Calculated properties

When tetragonal Sc<sub>3</sub>Al<sub>2</sub>N<sub>5</sub> (No. 139) is calculated with DFT (PBE), the ΔE<sub>f</sub> is -1.53 eV per atom.

We ran HSE06@PBE on ZnTe (F-43m) and found that its calculated E<sub>g</sub> is 2.20 eV. As measured, ZnTe (F-43m) has a band gap of 2.25 eV (cubic, 300 K).

When K2Au2GeSe4 (Fddd) is calculated with DFT (PBE), the Hill shear modulus is 6.69 GPa, the E<sub>VRH</sub> is 17.47 GPa, the isotropic Poisson ratio (VRH) is 0.306, the polycrystalline longitudinal sound velocity is 2.118 km s⁻¹ and the v<sub>t</sub> (polycrystal) is 1.120 km s⁻¹.

We ran DFT (PBE) on cubic HfNi<sub>2</sub> (No. 227) (fixed HfW<sub>2</sub> cell) and found that its net magnetic moment μ is 0.00 μB/atom.

When Fe3RuPtNi (P3m1) is calculated with DFT-LDA (remark: not the ground state), the calculated E<sub>g</sub> is 0.00 eV.

We ran GFN1-xTB (tight binding) on trigonal InGaP<sub>2</sub> (No. 156) (+3% [11-20]/[1-100] shear strain) and found that its lowest Γ-point phonon frequency excluding acoustic modes (imaginary reported as negative) is 53.64 cm⁻¹.

When orthorhombic CuBiTeSe (No. 26) is calculated with DFT (PBE), the maximum first-shell Bi–neighbour separation r<sub>max</sub> is 3.259 Å.

We ran DFT (PBEsol) on orthorhombic PtCo<sub>3</sub>Si<sub>4</sub> (No. 38) (+1.12% [100]/[001] shear strain) and found that its average DOS within approximately ±0.2 eV of the Fermi level is 0.588 states/eV per atom, its spin polarization near the Fermi level is -29.79 %, its maximum local spin moment is 0.446 μB, its E<sub>strained</sub> − E<sub>unstrained</sub> is 0.557 meV/atom and its shear stress τ is 1.362 GPa.

We ran PET-OMat-S (machine-learned potential) on monoclinic NiPt<sub>3</sub>GeSi<sub>3</sub> (No. 6) (-3.6% biaxial strain parallel to (010), zero out-of-plane strain) and found that its E<sub>strained</sub> − E<sub>unstrained</sub> is 47.25 meV/atom and its average in-plane normal stress (+ tensile, − compressive) is -15.43 GPa.

When Sr2CaWO6 (Pmmn) is calculated with DFT (PBE), the hole conductivity effective mass (directional harmonic mean) is 1.732 m_e.

When orthorhombic CoNiGe<sub>2</sub> (No. 26) (uniaxially strained by -0.5% along [010]) is calculated with MACE-MPA-0 (machine-learned potential), the atomic volume is 13.5 A^3/atom.

When tetragonal Ba<sub>4</sub>TiV<sub>2</sub>O<sub>10</sub> (No. 139) is calculated with PBE+U, the maximum local spin moment is 1.000 μB.

When tetragonal NiCu<sub>2</sub>Zn (No. 123) is calculated with r2SCAN meta-GGA (remark: doubtful), the Fermi velocity averaged over the Fermi surface is 6.575 10⁵ m/s.

When rhombohedral Pb<sub>2</sub>SnHfO<sub>6</sub> (No. 160) (uniaxially strained by -1.5% along [11-20]) is calculated with HSE06@PBE (remark: doubtful: the step to a band edge, which was taken from another method's bands, may not hold here), the calculated E<sub>g</sub> is 4.46 eV.

When trigonal CdZn<sub>5</sub>O<sub>6</sub> (No. 156) is calculated with DFT-LDA (remark: doubtful: the gap is so narrow that the bands may be inverted), the hole conductivity effective mass (directional harmonic mean) is 0.323 m_e.

We ran PET-MAD-S 1.6 (machine-learned potential) on trigonal InGa<sub>2</sub>N<sub>2</sub>As (No. 156) ((11-20) in-plane biaxial strain of -3%) and found that its E<sub>strained</sub> − E<sub>unstrained</sub> is 21.26 meV/atom and its average in-plane normal stress (+ tensile, − compressive) is -7.259 GPa.

We ran MACE-MPA-0 (machine-learned potential) on GaAlNP (Pmm2) (remark: without LO-TO splitting) and found that its highest phonon wavenumber at q = 0 (without LO–TO splitting) is 498 cm⁻¹.

We ran DFT (PBE) on monoclinic MgZn<sub>2</sub>O<sub>3</sub> (No. 8) ((010) in-plane biaxial strain of +2%) and found that its atomic volume is 12.6 A^3/atom.

When rhombohedral Ge<sub>2</sub>SSe (No. 166) (at 2 gigapascals) is calculated with DFT (PBE) (remark: without LO-TO splitting), the highest phonon wavenumber at q = 0 (without LO–TO splitting) is 200 cm⁻¹.

We ran DFT (PBEsol) on VFeSb (F-43m) (remark: doubtful) and found that its ε<sub>∞</sub> (isotropic average) is 30.89 and its directionally averaged long-wavelength refractive index is 5.558.

We ran DFT (PBEsol) on tetragonal YC2 (I4/mmm) and found that its average DOS within approximately ±0.2 eV of the Fermi level is 0.248 states/eV per atom and its Fermi velocity averaged over the Fermi surface is 9.524 10⁵ m/s.

We ran DFT-LDA on monoclinic GaAlP<sub>2</sub> (No. 8) and found that its ΔE<sub>f</sub> is -0.50 eV per atom.

We ran DFT-LDA on tetragonal NdZn<sub>2</sub>Si<sub>2</sub> (No. 139) (at 8 gigapascals) and found that its net magnetic moment μ is 0.70 μB/atom.

We ran PBE+D3(BJ) on trigonal Hf<sub>2</sub>ZrS<sub>6</sub> (No. 164) (uniaxially strained by +0.75% along [1-100]) and found that its E<sub>strained</sub> − E<sub>unstrained</sub> is 0.511 meV/atom and its longitudinal stress in uniaxial tension (+) or compression (−) is 1.001 GPa.

We ran RPBE on R8 Si (remark: without LO-TO splitting) and found that its highest phonon wavenumber at q = 0 (without LO–TO splitting) is 467 cm⁻¹. In the lab, Si (diamond cubic, Fd-3m) shows a highest zone-centre phonon of 520 cm⁻¹ (single crystal, micro-Raman).

We ran DFT (PBEsol) on orthorhombic TiTa<sub>2</sub>MoAl<sub>8</sub> (No. 44) and found that its ΔE<sub>f</sub> is -0.26 eV per atom.

When rhombohedral BiSbSe<sub>3</sub> (No. 160) (at 4 gigapascals) is calculated with vdW-DF-cx, the average DOS within approximately ±0.2 eV of the Fermi level is 0.223 states/eV per atom.

When Fe2PtNi5 (Pmm2) (+2% uniaxial strain along [001]) is calculated with DFT (PBEsol), the a is 3.545 Å, the b-axis lattice constant is 3.545 Å, the lattice parameter c is 14.45 Å, the calculated density is 10.98 g cm⁻³, the mean NN distance is 2.482 Å and the distance from nickel to the closest atom in its first coordination shell is 2.468 Å.

When a two-dimensional crystal of MnCoSSe is calculated with r2SCAN meta-GGA, the average DOS within approximately ±0.2 eV of the Fermi level is 0.544 states/eV per atom.

When a sheet of NbMoS4 (-1% biaxial strain in its plane) is calculated with DFT (PBE), the mean NN distance is 2.425 Å, the thickness d from the bottommost to the topmost atom is 3.149 Å, the distance from niobium to the closest atom in its first coordination shell is 2.449 Å and the maximum first-shell Nb–neighbour separation r<sub>max</sub> is 2.469 Å.

We ran rev-vdW-DF2 on a 2D form of ordered GeS0.25Se0.25Te0.5 (biaxially strained in plane by +2%) and found that its electron effective mass m* is 0.20 m_e.

When orthorhombic SnGe<sub>2</sub>O<sub>6</sub> (No. 21) is calculated with HSE06 hybrid DFT, the calculated E<sub>g</sub> is 4.45 eV.